First-principles data

r²SCAN+U run on tetragonal SrCuF4 (No. 140) finished: atomic volume = 14.1 Å³ per atom [measured: volume = 14.16 Å³/atom (diffraction)]
DFT (r2SCAN) run on eta-carbide-type Ti4Cu2O, non-spin-polarized finished: atomic volume = 13.2 Å³ per atom [measured: Ti4Cu2O (Fd-3m): volume = 13.35 Å³/atom (diffraction)]
DFT (r2SCAN) run on Fe4AlSi3 (R3) finished: atomic volume = 11.4 Å³ per atom
DFT (r2SCAN) run on calcium ferrite-type strontium indate finished: atomic volume = 13.3 Å³ per atom [measured: volume = 13.10 Å³/atom (diffraction)]